Simulation summary

WC-type niobium nitride (space group No. 187), oxygen substitutional on nitrogen, 1 in 18 by PBEsol -> cell parameter a 2.933 angstrom, unit cell dimension c 2.860 angstrom, doped-site bond distance d_avg, averaged over the 6 nearest neighbours 2.236 angstrom, relative variation of the volume per atom 0.106 %
SnSb2Te4 (space group No. 166), phosphorus substitutional on tellurium (3-fold site), 25% P by rev-vdW-DF2 -> cell parameter a 4.178 angstrom, unit cell dimension c 40.65 angstrom, doped-site bond distance d_avg, averaged over the 3 nearest neighbours 2.727 angstrom, relative variation of the volume per atom -10.33 %
GeBiSbSe4 (space group No. 160) by rev-vdW-DF2 -> cell parameter a 4.060 angstrom, unit cell dimension c 39.20 angstrom, ρ_calc 6.404 g/cm3, mean distance to the closest neighbouring atom 2.810 angstrom, mean interlayer distance 13.07 angstrom
PbGeSi14 (space group No. 111) by PBE -> cell parameter a 5.584 angstrom, unit cell dimension c 11.13 angstrom
TaMo4 (space group R-3m) by PBEsol -> cell parameter a 4.467 angstrom, unit cell dimension c 13.66 angstrom, ρ_calc 11.92 g/cm3, mean distance to the closest neighbouring atom 2.713 angstrom, shortest interatomic distance d_min 2.693 angstrom
ZrWGa6 (space group No. 12), germanium substitutional on gallium (next to 8 Ga, 3 W and 1 Zr), 5.56% Ge by PBE -> cell parameter a 9.592 angstrom, unit-cell edge length b 3.930 angstrom, unit cell dimension c 7.631 angstrom, doped-site bond distance d_avg, averaged over the 12 nearest neighbours 2.855 angstrom, relative variation of the volume per atom 0.482 %
InGa2AlS6 (space group No. 146) by LDA -> cell parameter a 6.170 angstrom, unit cell dimension c 16.64 angstrom
2H-MoTe2 (space group P63/mmc) by rVV10 -> cell parameter a 3.598 angstrom, unit cell dimension c 14.22 angstrom; vs expt.: a = 3.51, c = 14 Å (C7)
cubic SrTiO3 (space group Pm-3m), Cd substituting for Sr, 1 in 8 by PBE -> cell parameter a 3.930 angstrom, doped-site bond distance d_avg, averaged over the 12 nearest neighbours 2.774 angstrom, relative variation of the volume per atom -0.556 %
NbSbI (space group P-6m2), Te substituting for I, 25% Te by rev-vdW-DF2 -> cell parameter a 3.475 angstrom, unit cell dimension c 14.66 angstrom, doped-site bond distance d_avg, averaged over the 3 nearest neighbours 2.762 angstrom, relative variation of the volume per atom 0.433 %
CuO, (101) film, about 8 Å thick by PBEsol -> cell parameter a 2.895 angstrom, unit-cell edge length b 5.865 angstrom, mean distance to the closest neighbouring atom 1.856 angstrom, vertical distance between the top and bottom atoms 6.063 angstrom
ordered In0.5Ga0.5P (space group No. 31), iron substitutional on gallium, 1 in 8 by r2SCAN -> cell parameter a 4.006 angstrom, unit-cell edge length b 8.039 angstrom, unit cell dimension c 5.670 angstrom, doped-site bond distance d_avg, averaged over the 4 nearest neighbours 2.357 angstrom, relative variation of the volume per atom -0.160 %
Ni2InBi (space group No. 31) by PBEsol -> cell parameter a 3.990 angstrom, unit-cell edge length b 6.434 angstrom, unit cell dimension c 5.280 angstrom, ρ_calc 10.81 g/cm3, mean distance to the closest neighbouring atom 2.597 angstrom, shortest interatomic distance d_min 2.525 angstrom
ordered In0.5Al0.5As (space group No. 164), tin substitutional on arsenic, 5.56% Sn by r2SCAN -> cell parameter a 3.877 angstrom, unit cell dimension c 6.473 angstrom, doped-site bond distance d_avg, averaged over the 6 nearest neighbours 2.982 angstrom, relative variation of the volume per atom 1.688 %
zeta′-Au5Sn by PBE -> cell parameter a 5.163 angstrom, unit cell dimension c 14.74 angstrom; vs expt.: a = 5.092, c = 14.333 Å (diffraction)
tantalum pentoxide (space group No. 65) by PBEsol -> cell parameter a 3.846 angstrom, unit-cell edge length b 13.02 angstrom, unit cell dimension c 3.865 angstrom
boron nitride (space group No. 187), germanium substitutional on boron (site 1 of 2), 1 in 18 by r2SCAN+rVV10 -> cell parameter a 2.521 angstrom, unit cell dimension c 6.934 angstrom, doped-site bond distance d_avg, averaged over the 3 nearest neighbours 1.797 angstrom, relative variation of the volume per atom 9.046 %
GaB3As3Sb (space group Pmm2), Zn substituting for B (site 2 of 3), 1 in 12 by PBEsol -> cell parameter a 3.641 angstrom, unit-cell edge length b 3.567 angstrom, unit cell dimension c 10.56 angstrom, doped-site bond distance d_avg, averaged over the 4 nearest neighbours 2.430 angstrom, relative variation of the volume per atom 2.348 %
V6OsGe (space group No. 200), arsenic substitutional on germanium, 1 in 4 by PBE -> cell parameter a 4.773 angstrom, doped-site bond distance d_avg, averaged over the 12 nearest neighbours 2.669 angstrom, relative variation of the volume per atom -0.072 %
FeNiSb2S2 (space group No. 6) by PBE (remark: doubtful) -> cell parameter a 4.953 angstrom, unit-cell edge length b 3.626 angstrom, unit cell dimension c 5.863 angstrom
D019 MgCd3 (space group P63/mmc), Li substituting for Cd, 1 in 18 by PBEsol -> cell parameter a 6.191 angstrom, unit cell dimension c 4.910 angstrom, doped-site bond distance d_avg, averaged over the 12 nearest neighbours 3.031 angstrom, relative variation of the volume per atom -1.349 %
ordered Ga0.25Al0.75N (space group No. 8), silicon substitutional on gallium (site 1 of 2), 1 in 4 by r2SCAN -> cell parameter a 10.09 angstrom, unit-cell edge length b 6.240 angstrom, unit cell dimension c 7.401 angstrom, doped-site bond distance d_avg, averaged over the 4 nearest neighbours 1.781 angstrom, relative variation of the volume per atom -0.224 %
ordered Ga0.5Al1.5O3 (space group No. 146), silicon substitutional on aluminum (site 3 of 3), 16.7% Si by PBEsol -> cell parameter a 4.855 angstrom, unit cell dimension c 13.28 angstrom, doped-site bond distance d_avg, averaged over the 6 nearest neighbours 1.825 angstrom, relative variation of the volume per atom 2.167 %
In5N2As3 (space group Cm), Fe substituting for In (site 2 of 5), 1 in 15 by PBEsol -> cell parameter a 6.788 angstrom, unit-cell edge length b 3.919 angstrom, unit cell dimension c 16.80 angstrom, doped-site bond distance d_avg, averaged over the 4 nearest neighbours 2.153 angstrom, relative variation of the volume per atom -2.146 %
HfSn2 (space group P6222), Ti substituting for Hf, 16.7% Ti by r2SCAN -> cell parameter a 5.496 angstrom, unit cell dimension c 7.596 angstrom, doped-site bond distance d_avg, averaged over the 10 nearest neighbours 3.080 angstrom, relative variation of the volume per atom -0.995 %
In4Ga3PAs6 (space group No. 160), lead substitutional on indium (site 1 of 4), 25% Pb by PBE -> cell parameter a 4.241 angstrom, unit cell dimension c 74.27 angstrom, doped-site bond distance d_avg, averaged over the 4 nearest neighbours 2.816 angstrom, relative variation of the volume per atom 3.328 %
CsRbSe (space group No. 129) by PBEsol -> cell parameter a 5.744 angstrom, unit cell dimension c 24.42 angstrom, ρ_calc 3.676 g/cm3, mean distance to the closest neighbouring atom 3.512 angstrom, shortest interatomic distance d_min 3.464 angstrom
4H-germanium by PBEsol -> cell parameter a 4.015 angstrom, unit cell dimension c 13.16 angstrom, ρ_calc 5.251 g/cm3, mean distance to the closest neighbouring atom 2.457 angstrom, minimum pair distance r_min (H atoms omitted) 2.454 angstrom; vs expt.: a = 3.99, c = 13.107 Å (4-layer polytype, powder X-ray diffraction refinement); Ge (α, Fd-3m): density 5.32 g/cm³
TaMoSTe3 (space group No. 156), bismuth substitutional on tellurium (site 3 of 3), 8.33% Bi by rev-vdW-DF2 -> cell parameter a 3.497 angstrom, unit cell dimension c 13.70 angstrom, doped-site bond distance d_avg, averaged over the 3 nearest neighbours 2.901 angstrom, relative variation of the volume per atom -0.206 %
ordered Ga0.5Al0.5N (space group No. 156), silicon substitutional on aluminum (site 2 of 3), 1 in 12 by r2SCAN -> cell parameter a 3.148 angstrom, unit cell dimension c 15.31 angstrom, doped-site bond distance d_avg, averaged over the 4 nearest neighbours 1.799 angstrom, relative variation of the volume per atom 0.319 %
bismuth oxysulfide (space group No. 164) by PBEsol -> cell parameter a 3.941 angstrom, unit cell dimension c 6.761 angstrom
KIn2Ga2 (space group No. 139) by PBEsol -> cell parameter a 4.612 angstrom, unit cell dimension c 11.61 angstrom